Computed values

Within DFT (PBEsol), hexagonal close-packed Lu (-2% [0001] uniaxial strain) is found to have a mean atomic volume of 27.1 Å³ per atom. In the lab, unstrained Lu (P63/mmc) shows a volume of 29.69 Å³/atom (diffraction).
Within DFT (PBEsol), wurtzite ZnS [P63mc] ((0001) plane strained biaxially by -1%) is found to have a calculated VBM–CBM gap of 2.17 eV. As measured, unstrained ZnS (2H, P63mc) has a band gap of 3.91 eV (2 K, gap at Gamma).
Within SCAN, zinc-blende BeSe [F-43m] (-2.4% uniaxial strain along [110]) is found to have an energy relative to the unstrained structure of 4.731 meV/atom and an applied uniaxial stress (σ > 0 for tension) of -3.697 GPa.
Within DFT (PBEsol), rock-salt ZrN [Fm-3m] (+1.5% shear strain between [110] and [001]) is found to have a density of electronic states g(E) within roughly 0.2 eV on either side of the Fermi level of 0.327 states/eV per atom, a mean magnitude of the group velocity on the Fermi surface of 10.23 10⁵ m/s, an orientationally averaged unscreened plasma frequency of 8.876 eV, a ρ × λ (directional average) of 6.588 10⁻¹⁶ Ω m², an energy relative to the unstrained structure of 1.086 meV/atom and a tangential stress of 1.905 GPa. As measured, ZrN (Fm-3m) has a plasma energy of 8.07 eV (film, 295 K, Drude-Lorentz fit to published optical spectra).
Within PET-MAD-S 1.6 (machine-learned potential), NbZrRuC [P-6m2] is found to have a Hill shear modulus of 72.46 GPa, a polycrystalline Young's modulus (Hill) of 194.9 GPa, an elastic stiffness c11 of 351.7 GPa, an elastic stiffness c12 of 108.9 GPa, an elastic stiffness c13 of 146.7 GPa and an elastic stiffness c33 of 389.7 GPa.
Within DFT-LDA, TaMo [Cmmm] (on the lattice of WMo) is found to have a density of electronic states g(E) within roughly 0.2 eV on either side of the Fermi level of 0.559 states/eV per atom and a mean magnitude of the group velocity on the Fermi surface of 8.122 10⁵ m/s.
Within DFT (PBE), alpha-quartz SiO2 ((0001) plane strained biaxially by +0.5%) is found to have an energy relative to the unstrained structure of 0.112 meV/atom and an average in-plane normal stress (+ tensile, − compressive) of 0.386 GPa.
Within r2SCAN meta-GGA, body-centered tetragonal In (shear strain of +1.5% between the [001] and [100] directions) is found to have a density of electronic states g(E) within roughly 0.2 eV on either side of the Fermi level of 0.429 states/eV per atom, a mean magnitude of the group velocity on the Fermi surface of 15.69 10⁵ m/s, an energy relative to the unstrained structure of 0.106 meV/atom and a tangential stress of 0.092 GPa.
Within DFT (PBEsol), famatinite Cu3SbS4 [I-42m] (+0.75% shear strain between [110] and [001]) (remark: doubtful) is found to have a room-temperature resistivity of 77.9 uOhm cm.
B2AsSb [P-4m2] ((100) plane strained biaxially by +2%) was studied in HSE06@PBE, where its calculated smallest direct gap equals 1.277 eV.
ZnO [F-43m] ((111) plane strained biaxially by +3%) was studied in HSE06@PBE, where its calculated VBM–CBM gap equals 2.29 eV. Measurements on unstrained ZnO (zinc blende, F-43m) find a band gap of 3.27 eV.
L12 Pt3In [Pm-3m] was studied in DFT (PBEsol), where its density of electronic states g(E) within roughly 0.2 eV on either side of the Fermi level equals 0.741 states/eV per atom, its mean magnitude of the group velocity on the Fermi surface equals 3.963 10⁵ m/s, its orientationally averaged unscreened plasma frequency equals 4.936 eV and its ρ × λ (directional average) equals 9.453 10⁻¹⁶ Ω m².